With optB88-vdW, we obtain for Pt₂S₃Te [P3m1] (-1.5% equibiaxial strain in (0001)) a density of states within about 0.2 eV of the Fermi level of 0.252 states/eV per atom, an energy relative to the unstrained cell of 4.358 meV/atom and a mean in-plane stress, positive in tension of -2.283 GPa.
Calculations on NbCoNiSi₂ [F222] with HSE06 yield a calculated band gap of 0.00 eV.
With r2SCAN, we obtain for SnGeSi₄ [Imm2] a formation energy of 0.10 eV per atom.
Calculations on CGe₄Si [P3m1] with MACE-MPA-0 (machine-learned potential) yield a shear modulus (Hill average) of 29.83 GPa, a Young's modulus (Hill average) of 79.72 GPa, an elastic constant C11 of 117.4 GPa, an elastic constant C12 of 60.86 GPa, an elastic constant C13 of 55.80 GPa and an elastic constant C33 of 154.1 GPa.
Calculations on Ba₄SSe₃ [Cmmm] (-1.2% equibiaxial strain in (100)) with r2SCAN (remark: without LO-TO splitting) yield a highest zone-center phonon frequency of 180 cm⁻¹.
Calculations on Hf₄SnPbAs₆ [I-42m] with HSE06 yield a density of states within about 0.4 eV of the Fermi level of 0.347 states/eV per atom.
Calculations on YCu [Pm-3m] with r2SCAN yield a density of states within about 0.4 eV of the Fermi level of 0.614 states/eV per atom, a shear modulus (Hill average) of 37.17 GPa, a Young's modulus (Hill average) of 95.62 GPa, an elastic constant C11 of 124.5 GPa, an elastic constant C12 of 49.69 GPa and an elastic constant C44 of 37.02 GPa. When it is measured, the C11 is 116 GPa, the C12 is 48.4 GPa (300 K, experiment quoted from Morris et al. 2004) and the C44 is 31.9 GPa.
With HISS, we obtain for Zr₄AgIn [P2/m] a volume of 22.0 Å³ per atom.
Calculations on AgPdP [F-43m] with rMS-RPBEl yield a density of states within about 0.2 eV of the Fermi level of 0.527 states/eV per atom and a mean Fermi velocity of 7.498 10⁵ m/s.
With PET-OMAD-S (machine-learned potential), we obtain for BaCaAu₂P₂ [C2/m] a highest zone-centre vibration of the computed cell of 302.8 cm⁻¹.
Calculations on MoSi2-type Zr2Pd [I4/mmm] (+1.5% shear strain between [110] and [001]) with EAM (force field) yield a lowest optical phonon at the zone centre (negative if imaginary) of 143.1 cm⁻¹.
Calculations on BaPbSO₆ [P312] (in the RaPbSO₆ lattice) with PBEsol yield a lowest optical phonon at the zone centre (negative if imaginary) of 80.59 cm⁻¹.
Calculations on CsLi2Sb [R-3m] with LDA yield a hole mass (harmonic mean over directions) of 0.287 m_e.
With r2SCAN, we obtain for CsRbSe [P42/mmc] a calculated band gap of 1.97 eV.
With TASK, we obtain for CsSrScI₆ [P312] (remark: doubtful) a mean electron effective mass of 7.26 electron masses.
With PET-OMat-S (machine-learned potential), we obtain for NiGeN₂ [P6₃/mmc] an elastic constant C44 of 117.7 GPa, a Poisson's ratio (Hill average) of 0.246, a longitudinal speed of sound in a polycrystal of 6.980 km/s, a transverse speed of sound in a polycrystal of 4.049 km/s and an elastic Debye temperature of 611.3 K.
Calculations on inverse perovskite Sr₃PbO (-1% equibiaxial strain in (110)) with vdW-DF2 (remark: without LO-TO splitting) yield a highest zone-center phonon frequency of 243 cm⁻¹.
With r2SCAN, we obtain for Ta₂NbSn₃Se₆ [P-62m] a volume of 23.7 Å³ per atom.
With PBEsol, we obtain for monoclinic aluminum orthoniobate (+3% uniaxial strain parallel to [010]) an energy relative to the unstrained cell of 8.640 meV/atom and a uniaxial stress, positive in tension of 7.754 GPa.
With HSE06, we obtain for full-Heusler MnCo₂Ge (-1.5% equibiaxial strain in (001)) a calculated band gap of 0.00 eV. Measurements on unstrained MnCo2Ge (L21 Heusler, Fm-3m) find a band gap of 0 eV (metallic, no gap).
Calculations on scheelite-type PbWO4 [I41/a] (started as C2/c) with DSH yield a calculated smallest direct gap of 5.376 eV. As measured, it has a band gap of 3.9 eV (scheelite).
Calculations on SrGe5Te6 [C2/m] with rev-vdW-DF2 yield a mean electron effective mass of 0.13 electron masses.
Calculations on ZnLaAg₂ [R-3m] with PET-OMAD-S (machine-learned potential) yield a lowest optical phonon at the zone centre (negative if imaginary) of 50.31 cm⁻¹.
With HSE06+D3, we obtain for HfSnS4 [P3m1] (+1.5% uniaxial strain along [1-100]) a volume of 23.4 Å³ per atom.